Computed values

Formula & Symmetry & observed & Theory & V/N [A^3/atom] \\
\hline
AlBaPd & I41md, tetragonal & - & r2SCAN & 27.6 \\
PbMoO4 (lead molybdate) & P213, cubic & PbMoO4 (I41/a): volume = 14.90 Å³/atom (diffraction) & r2SCAN & 16.6 \\
orthorhombic barium metasilicate & - & - & r2SCAN & 16.1 \\
SrY2O4 (strontium yttrium oxide) & Fd-3m, cubic & SrY2O4 (Pnma): volume = 14.58 Å³/atom (diffraction) & r2SCAN & 16.7 \\
LaCoAl4 & Pmma & volume = 18.40 Å³/atom (diffraction) & r2SCAN & 18.1 \\
BaCo2Ge2 & I4/mmm & - & PBE & 19.8 \\
LiScO2 (lithium scandate) & R-3m, rhombohedral & - & r2SCAN & 10.1 \\
HPd3Sr & Pm-3m, cubic & - & r2SCAN+rVV10 & 14.9 \\